At the DFT-r2SCAN level, LiIn3Sb2Te2 (P-4m2, tetragonal) shows a volume of 34.2 Å³ per atom.

At the DFT-r2SCAN level, RuAuNi4Si6 (Pmm2) shows a volume of 12.5 Å³ per atom.

At the r²SCAN+rVV10 level, Sn2H2Cl4 (P2_1/c, monoclinic) shows a volume of 24.6 Å³ per atom.

According to HSE06+D3(BJ), C7H5IO2 (P2_1, monoclinic) (4.5 GPa) has a volume of 9.7 Å³ per atom. In the lab, C7H5IO2 (P21) at ambient pressure shows a volume of 11.98 Å³/atom (153 K, diffraction).